{"formula": "CdZn3Te4", "sg": "#115", "xc": "HSE06", "computed direct gap Eg,dir [eV]": 1.908}
{"formula": "Sr2NBr (strontium nitride bromide)", "sg": "#160", "case": "lattice parameters set to Ca2NBr values", "xc": "evGW0@PBEsol", "computed direct gap Eg,dir [eV]": 2.917}
{"formula": "SrZrSi2O7", "sg": "#5", "case": "lattice parameters set to SrZrGe2O7 values", "xc": "optB88-vdW", "computed direct gap Eg,dir [eV]": 4.300}
{"formula": "bixbyite aluminum oxide", "xc": "HSE06", "computed direct gap Eg,dir [eV]": 7.398, "measured": "Al2O3 (sapphire, R-3c): band gap = 9.0 eV"}
{"formula": "Al3GaO6", "sg": "#7", "case": "+2% uniaxial deformation along [010]", "xc": "rSCAN", "computed direct gap Eg,dir [eV]": 5.239, "measured": "Al3GaO6 (alloy, R-3c): band gap = 7.88 eV (film, XPS energy-loss onset)"}
{"formula": "Mg7CdO8", "sg": "Cmmm", "xc": "PBEsol", "computed direct gap Eg,dir [eV]": 3.352}
{"formula": "Hg2Zn3SSe4", "sg": "#160", "xc": "HISS", "computed direct gap Eg,dir [eV]": 1.284}
{"formula": "CsRbAl2S4", "sg": "#5", "case": "-1% uniaxial deformation along [010]", "xc": "HSE06", "computed direct gap Eg,dir [eV]": 4.467}
{"formula": "Ba2TlSbO6", "sg": "#87", "xc": "HSE12s+SOC", "computed direct gap Eg,dir [eV]": 1.865}
{"formula": "Ag2HgCl2Br2", "sg": "#5", "case": "[001]–[010] shear strain: +3.38%", "xc": "evGW@r2SCAN", "computed direct gap Eg,dir [eV]": 3.587}
{"formula": "M'-YTaO4", "sg": "P2/c", "xc": "LDA", "computed direct gap Eg,dir [eV]": 4.374, "measured": "YTaO4 (C2/c): band gap = 5.0 eV (transmittance)"}
{"formula": "Sr2YAlAg2Se6", "sg": "#8", "xc": "HISS+SOC", "computed direct gap Eg,dir [eV]": 1.800}
{"formula": "Cu2HfS3", "sg": "#12", "xc": "HSE06", "computed direct gap Eg,dir [eV]": 1.746}
{"formula": "Cu2HgGeS2Te2", "sg": "#42", "case": "lattice parameters set to Cu2HgSnS2Te2 values", "xc": "HISS", "remark": "doubtful", "computed direct gap Eg,dir [eV]": 0.973}
{"formula": "CuAlTe2 (copper aluminum telluride)", "sg": "#122", "case": "biaxial ε∥ = +1.5%, (100) plane", "xc": "HSE06", "computed direct gap Eg,dir [eV]": 2.144, "elastic strain energy [meV atom⁻¹]": 2.724, "average in-plane stress (tensile positive) [GPa]": 1.035, "measured": "unstrained CuAlTe2 (I-42d): band gap = 2.06 eV"}
{"formula": "GaAl2BAs4", "sg": "#25", "xc": "r2SCAN+rVV10", "computed direct gap Eg,dir [eV]": 1.060}
{"formula": "Al4C2SSe", "sg": "I-4", "case": "+5.4% shear strain between [100] and [001]", "xc": "GW (G0W0@r2SCAN)", "computed direct gap Eg,dir [eV]": 2.292}
{"formula": "Mg2ZnO3", "sg": "#156", "case": "6 GPa", "xc": "N12-SX", "computed direct gap Eg,dir [eV]": 4.026}
{"formula": "LaSO", "sg": "#64", "xc": "PBEsol", "computed direct gap Eg,dir [eV]": 1.897}
{"formula": "BaSb2O4", "sg": "#166", "xc": "GW (G0W0@r2SCAN)", "computed direct gap Eg,dir [eV]": 3.570}
{"formula": "Li2Cd2PSb", "sg": "R3m", "xc": "PBEsol0", "computed direct gap Eg,dir [eV]": 0.950}
{"formula": "1T-HfSe2", "sg": "P-3m1", "case": "-2.4% uniaxial strain along [11-20]", "xc": "LDA", "remark": "doubtful: the gap is so narrow that the bands may be crossed or inverted", "computed direct gap Eg,dir [eV]": 1.070, "measured": "unstrained HfSe2 (1T, P-3m1): smallest direct gap = 2.02 eV (reflectivity)"}
{"formula": "HfZr2S3Se3", "sg": "#156", "xc": "HSE06+D3(BJ)", "computed direct gap Eg,dir [eV]": 2.019, "reciprocal of the direction-averaged inverse hole effective mass [m0]": 0.317}
{"formula": "Rb2ZrCl2Br4", "sg": "#12", "xc": "r²SCAN", "computed direct gap Eg,dir [eV]": 3.276}
{"formula": "tetragonal rutile stannic oxide", "case": "-4.5% uniaxial deformation along [110]", "xc": "HSE06", "computed direct gap Eg,dir [eV]": 3.062, "measured": "unstrained SnO2 (P42/mnm): band gap = 3.6 eV (300 K, optical)"}
{"formula": "Fr2AgScBr2Cl4", "sg": "#139", "xc": "HISS", "computed direct gap Eg,dir [eV]": 5.316}
{"formula": "SrMg2Bi2", "sg": "#139", "case": "biaxial ε∥ = +2%, (001) plane", "xc": "MN12-SX", "computed direct gap Eg,dir [eV]": 0.714}
{"formula": "antiperovskite lithium oxybromide", "sg": "#221", "xc": "HSE06@PBE", "computed direct gap Eg,dir [eV]": 5.990}
{"formula": "MgZnO2", "sg": "#59", "xc": "B1WC", "computed direct gap Eg,dir [eV]": 4.482, "measured": "MgZnO2 (alloy, P63mc): band gap = 4.5 eV (film)"}
{"formula": "GaAlBAs3", "sg": "#156", "case": "biaxial ε∥ = +3%, (0001) plane", "xc": "SCAN", "computed direct gap Eg,dir [eV]": 0.313}
{"formula": "B2Al4P5As", "sg": "#156", "xc": "PBEsol", "computed direct gap Eg,dir [eV]": 0.633}
{"formula": "In4NPAs2", "sg": "P-4m2", "xc": "HSE06", "remark": "doubtful: the run may have ended in a false, metastable or unconverged electronic or spin state", "computed direct gap Eg,dir [eV]": 0.174}